Ga<sub>3</sub>AsSb<sub>2</sub> (Imm2), +0.8% equibiaxial strain in (001) / PBE+D3(BJ) / volume 27.4 Å^3/atom
1T-TiS2 (P-3m1), -1% biaxial strain in the (0001) plane / GFN1-xTB (tight binding) (remark: doubtful: it relaxed to a cell whose proportions differ from the given one's by over 8%) / volume 17.1 Å^3/atom; vs measured: unstrained TiS2 (P-3m1): volume = 18.96 Å³/atom (diffraction)
MnReO<sub>5</sub> (Pnma) / PBE+U / volume 16.6 Å^3/atom
C40 CrSi2 (P6222), +1% uniaxial strain along [0001] / DFT-PBEsol / volume 11.7 Å^3/atom; vs measured: unstrained CrSi2 (P6422): volume = 12.02 Å³/atom (diffraction)
ordered Si<sub>0.625</sub>Ge<sub>0.375</sub> (P-43m) / DFT-PBEsol / volume 20.9 Å^3/atom
ordered CdSe<sub>0.5</sub>Te<sub>0.5</sub> (R-3m) / revPBE+D3(BJ) / volume 24.5 Å^3/atom
GdIn3Ga6Al (R-3c) / PBE+U / volume 22.9 Å^3/atom
Mo2SSe2Te (Cm) / MACE-MPA-0+D3(BJ) (machine-learned potential) / volume 20.6 Å^3/atom
TiO<sub>2</sub> (Fd-3m) / DFT (LDA) / volume 23.7 Å^3/atom; vs measured: TiO2 (P42/mnm): volume = 10.39 Å³/atom (diffraction)
Hf2Zr5N7 (C2/m), C2/m order with 48% unlike pairs / PET-OMat-S (machine-learned potential) / volume 12.0 Å^3/atom
CuCr<sub>4</sub>AlTe<sub>8</sub> (F-43m), uniaxially strained by +1.2% along [110] / MACE-MPA-0 (machine-learned potential) / volume 26.6 Å^3/atom
Sn3S2Se4 (P-3m1), P-3m1 order with 33% unlike pairs / r2SCAN+D3(BJ) / volume 25.2 Å^3/atom